Calculated properties

[HSE] Na3As-type K3As [P63/mmc]: average volume per atom = 38 Å³/atom [experimental value: volume = 36.99 Å³/atom (diffraction)]
[r²SCAN] AgAlSiS4 [Pc]: net spin moment = 0.0 Bohr magnetons per atom